DFT results

Within GW (G₀W₀@r²SCAN), ruthenium tetraoxide (space group C2/c, monoclinic) (under an applied pressure of 1.5 GPa) is found to have a calculated band gap Eg of 4.50 eV. Within r²SCAN+rVV10, Mo8Cr (space group I4/mmm, tetragonal) (-1% biaxial strain parallel to (001)) is found to have a calculated band gap Eg of 0.00 eV. Within HSE06, LuAgS2 (space group I4_1md, tetragonal) (under an applied pressure of 1.5 GPa) is found to have a calculated band gap Eg of 1.91 eV. Within HSE06, Sn6GeSi3 (space group R3m, rhombohedral) (+3% biaxial strain parallel to (0001)) is found to have a calculated band gap Eg of 0.00 eV. CuPt-ordered Ga2PAs (space group R3m) (at 0.5 GPa) was studied in HSE06@PBE, where its calculated band gap Eg equals 1.82 eV. Experimentally, Ga2PAs (alloy, F-43m) at ambient pressure has a band gap of 2.0 eV (300 K). Ba2MgS2Br2 (space group I4/mmm, tetragonal) was studied in HSE06, where its calculated band gap Eg equals 3.45 eV. Within vdW-DF3-opt2, Te3Se4 (space group C2/m, monoclinic) is found to have a calculated band gap Eg of 0.00 eV. Within HSE06, Mo3Te4 (space group R-3, rhombohedral) is found to have a calculated band gap Eg of 0.00 eV. In experiments on it, the band gap is 0 eV (hR15, a metal, no gap).